BaSeO4 (Pnma): calculated and measured properties

Volume: calculated: r2SCANh 15.76 Å³/atom; MACE-MPA-0 (machine-learned potential) 16.68 Å³/atom; HSE06+D3 15.43 Å³/atom; hybrid DFT (HSE06) 16.11 Å³/atom; DFT (PBE) 16.64 Å³/atom; r2SCAN+rVV10 15.47 Å³/atom; DFT (r2SCAN) 15.84 Å³/atom | lab: 15.63 Å³/atom (293 K, diffraction); 15.65 Å³/atom (diffraction)
Formation energy: calculated: r2SCANh -1.879 eV/atom; hybrid DFT (HSE06) -1.76 eV/atom; DFT (r2SCAN) -1.875 eV/atom; HSE06+D3 -1.853 eV/atom; r2SCAN+rVV10 -1.933 eV/atom; the RPA on formation and cohesion (on r2SCAN's orbitals) -1.95 eV/atom | lab: -280 kcal/mol, or -2.024 eV/atom (formation enthalpy, 298 K)